In2 Ir5 Sn5 (I4mm) by r²SCAN => net magnetic moment 0.00 μB per atom
Al1 Cu1 Hg2 S4 (I-42m), (101) surface by r²SCAN => surface energy 0.33 J/m²
Ca3Al2O6 (R3c) by r²SCAN => calculated band gap 4.62 eV
La3Y2Bi3 (P63/mcm) by r2SCAN+rVV10 => bulk modulus 54 GPa
Ga1 Mg2 Ni2 (C2/c), (101) surface, spin polarisation off by r²SCAN => surface energy 1.28 J/m²
Tm2Ru (I4/mcm), (310) surface by r²SCAN => surface energy 1.20 J/m²
Co1 Mn2 (Cmcm) by Meep, on r2SCAN => contrast of the mask's dense lines 93.1 %, mask's difference in best focus between two pitches 13.1 nm
Au1 Li3 O3 (P4_2/mnm) by r2SCAN+rVV10 => calculated band gap 2.34 eV
phenakite-type Li2SeO4 by r²SCAN => volume 12.5 Å³ per atom [observed: volume 12.41 Å³/atom (diffraction)]
Co5 Ga2 Mn1 (I4/mmm) by r²SCAN => shear modulus 97 GPa, Young's modulus 248 GPa
Ag1 Cd1 Ga1 Te3 (Cm) by r2SCAN+rVV10 => volume 31.7 Å³ per atom
In5 S6 Tl1 (P2_1/m) by strained cells' levels (r2SCAN, without spin-orbit coupling) => holes' deformation potential 2.6 eV
Ag1 Hg1 Lu2 (Fm-3m) by r2SCAN+rVV10 => bulk modulus 87 GPa
L12 Ni3Si by r²SCAN => ratio of the second-greatest to the greatest of the three principal plasma energies 1, share of sunlight that a flat surface absorbs 34 %, transmittance of daylight through a film 10 nm thick 16.8 %, plasmonic quality −ε1/ε2 at 555 nm 0.62, reflectance at 555 nm 69 %, contrast of the reflectance between polarisations at 555 nm 0 points
B6 Co21 Mn2 (Fm-3m) by r²SCAN => density 8.31 g/cm³, energy above competing phases 44 meV/atom, cohesive energy 5.04 eV/atom, states at Fermi level 0.87 per eV per atom
Al2SnO5 (Cmcm) by r2SCANh => static dielectric constant 15.9